Crystal	Space group	System	Functional	Remark	Result	measured
Y₂H₆P₃F₃	P321, trigonal	point defect v_F⁰, 42-atom supercell	DFT (PBEsol)	-	net spin moment of the cell 1 μB; largest spin moment on one atom 0.305 μB	-
SnSi5C6	P3m1	Al substituting for Si (site 1 of 5), 1 in 15	DFT (PBEsol)	doubtful	net spin moment of the cell 0.003 μB; largest spin moment on one atom 0.001 μB	-
ordered Ge₀.₂₅Si₀.₇₅ (112̄0) surface	P3m1, trigonal	3.9-Å-thick slab passivated with hydrogen	DFT (PBE)	-	distance between the film's outermost nuclei other than H 1.939 Å; shortest distance between two atoms other than H 2.351 Å	-
Ta₂Mo₂O₁₁	R3̄m, rhombohedral	ultrathin sheet, 2-layer-thick film	PBE+D3(BJ)	-	ionization potential 8.6 eV	-
α′-Ga₂S₃ (010) surface	Cc, monoclinic	12.8 Å thick	HSE06@PBE	-	calculated smallest direct gap 2.774 eV	bulk Ga2S3 (Cc): band gap = 3.4 eV
rhombohedral ScF₃	R3̄c, rhombohedral	-	DFT (PBE)	doubtful: the cell may not be fully relaxed	volume 17 Å³/atom	ScF3 (Pm-3m): volume = 16.15 Å³/atom (300 K, diffraction)
Au₂InGa₂ (0001) surface	P6₃/mmc, hexagonal	6.4 Å thick	SevenNet-l3i5 (machine-learned potential)	-	surface energy 0.6 J/m2	-
MgGeN2	P3m1	(11-20) surface, 11.2 Å film	PET-MAD-S 1.6 (machine-learned potential)	-	surface energy 1.2 J/m2	-